Calculated properties

- V$_{6}$Cu$_{5}$Cs$_{12}$O$_{24}$ (C2/m, No. 12): r2SCAN+U bulk modulus K 17 GPa
- TaSrN$_{2}$ (R$\bar{3}$m, No. 166): DFT (PBEsol) bulk modulus K 199 GPa
- Hf$_{4}$Ga$_{4}$N$_{4}$S$_{3}$ (P$\bar{3}$m1, No. 164): r2SCAN+rVV10 bulk modulus K 120 GPa
- NdZn2Ga2 (I4/mmm): DFT (r2SCAN) bulk modulus K 85 GPa
- Li2Ta2TeO9 (R3c): DFT (r2SCAN) bulk modulus K 170 GPa
- ReWV$_{2}$ (P4$_{2}$/mmc, No. 131): DFT (r2SCAN) bulk modulus K 276 GPa
- alpha-Zr: r2SCAN+D4 bulk modulus K 96 GPa [measured: bulk modulus 93.1 GPa (298 K, ultrasonic sound velocities)]
- ScAsS (P$\bar{3}$m1, No. 164): DFT (r2SCAN) bulk modulus K 27 GPa
- Ti$_{2}$CoCaO$_{6}$ (R3, No. 146): r2SCAN+U bulk modulus K 164 GPa
- SnBrF (P212121): DFT (r2SCAN) bulk modulus K 12 GPa
- TiTl$_{2}$O$_{3}$ (Pnma, No. 62): r2SCAN+U bulk modulus K 29 GPa
- OF$_{8}$S (P$\bar{1}$, No. 2): r2SCAN+rVV10 bulk modulus K 10 GPa
- Cu$_{4}$PbSrO$_{4}$ (P$\bar{1}$, No. 2): r2SCAN+U bulk modulus K 57 GPa
- Dy2HfRu3 (P4/mmm): DFT (PBEsol) bulk modulus K 154 GPa
- MgNaRbBr$_{2}$Cl$_{2}$ (P2$_{1}$/c, No. 14): DFT (r2SCAN) bulk modulus K 25 GPa
- AgPdMg$_{2}$GeSb (P2$_{1}$/m, No. 11): r2SCAN+rVV10 bulk modulus K 79 GPa
- GaAl2N3 (Cmc21): DFT (r2SCAN) bulk modulus K 206 GPa
- Ni3Ge (I4/mmm): DFT (r2SCAN) bulk modulus K 214 GPa
- CaTe$_{2}$ (Pnnm, No. 58): DFT (r2SCAN) bulk modulus K 31 GPa
- HfMnO$_{3}$ (R$\bar{3}$, No. 148): r2SCAN+U bulk modulus K 161 GPa
- TlAg$_{7}$Se (P4/nmm, No. 129): r2SCAN+rVV10 bulk modulus K 65 GPa
- AgHgZnInSeS3 (P1): DFT (r2SCAN) bulk modulus K 61 GPa
- La$_{2}$BiV$_{2}$O$_{12}$As (C2/c, No. 15): DFT (r2SCAN) bulk modulus K 118 GPa
- Al$_{7}$MgCu$_{24}$S$_{32}$ (P$\bar{4}$3m, No. 215): DFT (r2SCAN) bulk modulus K 88 GPa
- AlLaBaSiO$_{6}$ (F$\bar{4}$3m, No. 216): DFT (r2SCAN) bulk modulus K 209 GPa
- K$_{2}$HfSi$_{3}$O$_{9}$·H$_{2}$O (P2$_{1}$2$_{1}$2$_{1}$, No. 19): DFT (r2SCAN) bulk modulus K 49 GPa
- VS (P63/mmc): DFT (r2SCAN) bulk modulus K 97 GPa
- Cs2RbGaOS2 (P21/c): DFT (r2SCAN) bulk modulus K 17 GPa
- sulvanite-type VCu$_{3}$Te$_{4}$ (P$\bar{4}$3m, No. 215): r2SCAN+rVV10 bulk modulus K 37 GPa
- half-Heusler MgLiP: r2SCAN+rVV10 bulk modulus K 58 GPa
- AgYOTe (P4/nmm, No. 129): DFT (r2SCAN) bulk modulus K 77 GPa
- Ta$_{3}$HfCu$_{3}$O$_{11}$ (Cc, No. 9): r2SCAN+U bulk modulus K 193 GPa